DFT results

Crystal, Space group, Method, Remark, Formation energy per atom [eV atom⁻¹], experiment
Rh2AgGe, Fm-3m, hybrid DFT (HSE06), -, -0.3, -
RuCo3Ni, R3m, DFT (PBEsol), -, 0.1, -
ordered GeSe0.8Te0.2, Immm, DFT (PBEsol), -, -0.2, -
hafnium diantimonide, Pnma, DFT (r2SCAN), -, -0.4, -
CdSiBr6, R-3, BEEF-vdW, -, -0.7, -
silver orthoarsenate, P-43n, DFT (r2SCAN), -, -0.8, formation enthalpy = -634 kJ/mol (at 298 K)
Sc2MnCuC, P4/mmm, DFT (LDA), not the ground state; doubtful, -0.3, -
AgIn6Sb, P4/mmm, MACE-MPA-0 (machine-learned potential), doubtful: it relaxed to a cell whose proportions differ from the given one's by over 8%, 0.0, -
AlHf2NbO8, I-4m2, hybrid DFT (HSE06), -, -3.2, -
PbHgTe2, C2/m, DFT (r2SCAN), -, -0.2, -
VMo2C2, R-3m, r2SCAN+rVV10, -, -0.3, -
YSc3Sb3Te, Imma, PET-OMat-S (machine-learned potential), -, -1.0, -